First-principles data

Q: What does r2SCAN+U give for HgMoO$_{4}$ (space group Cmcm, no. 63)?
A: The shear modulus μ is 8 GPa and the modulus of elasticity in tension is 22 GPa.

Task: estimate the the study of a defect (r2SCAN, against HSE06's band edges, with one trapped carrier's self-interaction removed) result for C on N's site in Li3Ga7Ge6N16 (space group P63).
Answer: ΔH$_{f}$ of the defect at E$_{F}$ = E$_{VBM}$ + E$_{g}$/2 in its most favorable growth limit 2.04 eV

Task: estimate the hybrid DFT (HSE06) result for Rb$_{6}$Sn$_{2}$O$_{3}$Br$_{4}$ (space group P$\bar{3}$m1, no. 164).
Answer: calculated minimum direct band gap 3.43 eV and calculated band gap with SOC 3.39 eV

Task: estimate the GW (G0W0@HSE06) result for chalcopyrite CdGeAs$_{2}$ (start: HSE06).
Answer: calculated band gap 0.53 eV
When it is measured, the band gap is 0.53 eV.

Q: What does DFT (r2SCAN) give for Hf$_{4}$AuH$_{3}$ (space group P$\bar{4}$m2, no. 115)?
A: The magnetization M is 0.00 μB per atom.

Task: estimate the r2SCAN+rVV10 result for Cs$_{3}$Ca$_{2}$Br$_{2}$Cl$_{5}$ (space group I4/mmm, no. 139).
Answer: shear modulus μ 10 GPa and modulus of elasticity in tension 26 GPa

Task: estimate the r2SCAN+rVV10 result for SnSi9 (space group P-1).
Answer: bulk elastic modulus 91 GPa

Task: estimate the DFT (r2SCAN) result for Hf$_{4}$Sn$_{2}$N$_{3}$ (space group C2/m, no. 12).
Answer: magnetization M 0.00 μB per atom

Q: What does DFT (r2SCAN) give for the (201) surface plane of CaRh$_{2}$O$_{4}$ (space group Pnma, no. 62)?
A: The E$_{surf}$ is 1.87 J m-2.

Q: What does r2SCAN+rVV10 give for the (100) surface plane of In$_{3}$SbSe$_{3}$ (space group Pnma, no. 62)?
A: The E$_{surf}$ is 0.64 J m-2.

Q: What does DFT (r2SCAN) give for KCo3O6 (space group Pmm2)?
A: The magnetization M is 0.00 μB per atom.

Q: What does hybrid DFT (HSE06) give for SrMn$_{3}$InAl$_{7}$Te$_{16}$ (space group P1, no. 1)?
A: The formation enthalpy is -0.67 eV per atom.

Task: estimate the an optimally tuned hybrid (PBE-based) result for ordered ZnTe$_{0.5}$S$_{0.5}$ (space group I$\bar{4}$2d, no. 122).
Answer: tuned fraction of short-range exact exchange 33.7 % and quadratic spread of the Wannier function used to tune the functional 3.60 Å²

Task: estimate the r2SCAN+U result for YBi$_{11}$W$_{4}$Te$_{4}$O$_{42}$ (space group P1, no. 1).
Answer: calculated minimum direct band gap 2.27 eV

Task: estimate the DFT (r2SCAN) result for Y$_{2}$FeB$_{6}$ (space group Pbam, no. 55).
Answer: magnetization M 0.00 μB per atom

Task: estimate the DFT (r2SCAN) result for TiO$_{2}$-II (space group Pbcn, no. 60).
Answer: density 4.33 g cm⁻³, E$_{compound}$ − E$_{competing}$ phases 8 meV per atom and atomisation energy per atom 6.77 eV per atom
Experiment gives it a density of 4.37 g/cm³ (srilankite). Experiment gives TiO2 (phase not stated) a cohesive energy of 6.59 eV per atom (atomization enthalpy at 298 K, from measured heats, thermochemical cycle).